When SnMoN (space group P$\bar{1}$, #2) is calculated with r²SCAN+rVV10, the volumetric mass density is 6.51 g cm⁻³, the energy above the lowest-energy combination of other phases is 90 meV per atom, the cohesive energy (E$_{coh}$) is 5.07 eV/atom and the electronic density of states at the Fermi level N(E$_F$) is 0.24 per eV per atom.
When lanthanum ferrite (LaFeO$_3$) (space group Cmcm, #63) is calculated with r²SCAN, the incompressibility is 108 GPa. When LaFeO3 (Pnma) is measured, the bulk modulus is 172 GPa (high-pressure diffraction).
We ran HSE06 on YZrIrO$_6$ (space group P2$_1$/c, #14) and found that its V/N is 11.8 Å3/atom.
When Cd$_5$MnO$_4$(OH)$_7$F$_2$ (space group P3m1, #156) is calculated with GW (G0W0 from HSE06), the computed band gap is 4.91 eV.
We ran r²SCAN+rVV10 on AuScTe$_3$ (space group P2/m, #10) and found that its formation energy is -0.62 eV/atom.
When YRuVO$_6$ (space group P$\bar{1}$, #2) is calculated with r²SCAN+rVV10, the volumetric mass density is 5.51 g cm⁻³, the energy above the lowest-energy combination of other phases is 49 meV per atom, the cohesive energy (E$_{coh}$) is 6.26 eV/atom and the electronic density of states at the Fermi level N(E$_F$) is 0.15 per eV per atom.
When ZrZnBi2 (space group P4/nmm) is calculated with r²SCAN+rVV10, the magnetic moment per atom is 0.00 μ_B/atom.
When YBe[BO$_3$(OH)](OH) (space group P2$_1$, #4) is calculated with HSE06, the computed minimum direct energy gap is 6.94 eV.
When FeNi$_3$Sn$_4$ (space group P$\bar{3}$m1, #164) is calculated with r²SCAN, the highest magnetic moment on any atom is 2.72 Bohr magnetons, the μ_0M_s is 0.00 T, the magnitude of the spin polarisation of the Fermi-level density of states is 0.00 % and the energy of the lowest non-ferromagnetic order relative to the ferromagnetic state is -44.3 meV per magnetic atom.
When Ni$_2$IrO$_5$ (space group P$\bar{1}$, #2) is calculated with HSE06, the V/N is 10.5 Å3/atom.
We ran r²SCAN on KTlBiF$_6$(021) (space group Cmmm, #65) and found that its surface energy per unit area is 0.20 J m⁻².
We ran r²SCAN+U on Ba$_6$Ni$_3$Sc$_2$IrO$_{18}$ (space group R$\bar{3}$m, #166) and found that its shear modulus G is 73 GPa and its elastic modulus is 185 GPa.
We ran r²SCAN on NiPd$_{11}$Tl$_4$H$_3$ (space group P4mm, #99) and found that its formation energy is -0.23 eV/atom.
We ran r²SCAN+rVV10 on Si$_3$As$_2$S$_3$ (space group P2$_1$/c, #14) and found that its magnetic moment per atom is 0.00 μ_B/atom.
We ran r²SCAN on BeTiN$_2$ (space group P3m1, #156) and found that its V/N is 8.8 Å3/atom.
When T′-lanthanum cuprate(102) (space group I4/mmm, #139) is calculated with r²SCAN (remark: may be polar), the surface energy per unit area is 0.96 J m⁻².
We ran r²SCAN on the (10-12) surface of VN (space group P63/mmc) and found that its surface energy per unit area is 3.00 J m⁻².
When ZnCo$_3$Fe$_8$O$_{16}$ (space group R3m, #160) is calculated with r²SCAN+U, the V/N is 10.8 Å3/atom.
When LaCuZrN$_2$ (space group P4/mmm, #123) is calculated with r²SCAN, the V/N is 17.4 Å3/atom.
When Nb$_3$Mo$_2$C (space group P2$_1$/m, #11) is calculated with r²SCAN, the V/N is 15.1 Å3/atom.
We ran r²SCAN+rVV10 on Tl$_4$Os$_3$TaO$_{12}$ (space group C2, #5) and found that its magnetic moment per atom is 0.00 μ_B/atom.
When Zn3BN3 (space group R-3) is calculated with r²SCAN, the V/N is 11.9 Å3/atom.
We ran r²SCAN+rVV10 on GeWTe3 (space group C2/m) and found that its V/N is 28.4 Å3/atom.
When BaZn2AsP (space group Pnma) is calculated with r²SCAN, the formation energy is -0.85 eV/atom.
We ran B3LYP on phosphorus pentoxide (P$_2$O$_5$) (space group C2, #5) and found that its computed minimum direct energy gap is 7.47 eV, its volumetric mass density is 2.36 g cm⁻³ and its energy above the lowest-energy combination of other phases is 29 meV per atom. In experiments on P2O5 (H-form, R3c), the density is 2.3 g/cm³.
When SiOSe (space group Cmc21) (no spin) is calculated with r²SCAN+rVV10, the volumetric mass density is 3.38 g cm⁻³ and the cohesive energy (E$_{coh}$) is 5.17 eV/atom.
When ZnCoSe$_2$ (space group P$\bar{4}$m2, #115) is calculated with r²SCAN+rVV10, the V/N is 21.7 Å3/atom.
When tetragonal copper manganese arsenide is calculated with r²SCAN+rVV10, the highest magnetic moment on any atom is 3.91 Bohr magnetons, the μ_0M_s is 0.00 T, the magnitude of the spin polarisation of the Fermi-level density of states is 0.00 % and the energy of the lowest non-ferromagnetic order relative to the ferromagnetic state is -161 meV per magnetic atom. Experimentally, MnCuAs (tetragonal Cu2Sb type, P4/nmm) has an ordered moment of 3.6 μB (film, for Mn, 300 K, neutron diffraction).
When Ni$_2$Sc$_2$Te$_5$ (space group C2/m, #12) is calculated with r²SCAN+rVV10, the volumetric mass density is 5.98 g cm⁻³, the energy above the lowest-energy combination of other phases is 141 meV per atom, the cohesive energy (E$_{coh}$) is 4.17 eV/atom and the electronic density of states at the Fermi level N(E$_F$) is 0.60 per eV per atom.
We ran r²SCAN+rVV10 on Na$_4$MgWO$_6$ (space group C2/c, #15) and found that its formation energy is -2.33 eV/atom.
We ran r²SCAN on Mg$_3$CrRu$_2$ (space group I$\bar{4}$m2, #119) and found that its V/N is 16.8 Å3/atom.
We ran r²SCAN+rVV10 on ErH₂(BH₄) (space group No. 50) and found that its formation energy is -0.43 eV/atom.